Formula; Symmetry; Case; measured; Theory; Theoretical band gap [eV]
HgCl2 (mercuric chloride); Pnma; -; band gap 4.4 eV; revPBE+D3; 2.9
orthorhombic GeS; Pnma; on the r2SCAN+rVV10 structure; band gap 1.56 eV (orthorhombic layered alpha-GeS, 300 K, optical absorption); r²SCANh; 1.8
willemite (zinc silicate); -; -; band gap 5.4 eV (willemite); PBE0; 5.5
Cs2CdGe3S8; P212121; on the r2SCAN+rVV10 structure; band gap 3.38 eV (orthorhombic); r²SCAN0; 4.3